r2SCAN+rVV10 gives AlPdTe2 (0001) in R-3m, #166 a work function of 5.04 eV. DFT-r2SCAN predicts that stishovite (SiO2) has a density of 4.27 g/cm³, an energy above competing phases of 143 meV/atom and a cohesive energy of 6.33 eV/atom. As measured, it has a density of 4.28 g/cm³ (stishovite, ambient conditions) and a cohesive energy of 1809.7 kJ/mol, or 6.252 eV per atom (stishovite, 298 K, enthalpy of atomisation from thermochemical data). DFT-r2SCAN gives Bi2Y3O (110) in P4/nmm, #129 a work function of 2.98 eV. DFT-r2SCAN predicts that Rh2LiO4 in Pmn2_1, #31 (remark: the magnetic order is undecided) has a magnetic moment of 0.13 μB/atom. DFT-r2SCAN gives Ni5U in F-43m, #216 a mean energy of a set of vacancies of 1.75 eV. DFT-r2SCAN predicts that Os8HfSc3 (01-12) in P3m1, #156 has a surface energy of 2.56 J/m2. DFT-r2SCAN predicts that Ru3Mo in P6_3/mmc, #194 has an energy of the cheapest swap of two unlike atoms of 0.32 eV. DFT-r2SCAN predicts that SnCu3 in Pm-3m, #221 has a bulk modulus of 126 GPa. In the lab, SnCu3 (Pmmn) shows a bulk modulus of 113.8 GPa (ultrasonic pulse-echo). r2SCAN+rVV10 gives ordered Dy2Te0.5Se2.5 in Fdd2, #43 a volume of 29.4 Å³/atom. DFT-r2SCAN gives Pt3Ni5 (221) in Cmmm, #65 an adsorption energy of F by r2SCAN of -0.58 eV. DFT-HSE06 gives Fe11TiP8O32 in P-1, #2 (carriers: electrons) (remark: without spin-orbit coupling) a least vertical distance from the electrons' band to the next, near its edge, in HSE06, up to 5 eV of 0.00 eV. r2SCAN+U gives IrNiLa2O6 in P2_1/c, #14 a bulk modulus of 172 GPa. r2SCAN+rVV10 gives the (100) surface of MgNi3B in Pm-3m a surface energy of 2.03 J/m2. DFT-PBEsol gives KSiTe2 in P-42_1c, #114 a magnetic moment of 0.00 μB/atom. r2SCAN+rVV10 gives Cs2PtTe2 in Cmmm a density of 6.33 g/cm³ and a cohesive energy of 3.50 eV/atom. r2SCAN+rVV10 gives InCs2Br3F2 in P4/mmm, #123 a density of 4.55 g/cm³, an energy above competing phases of 43 meV/atom and a cohesive energy of 3.43 eV/atom.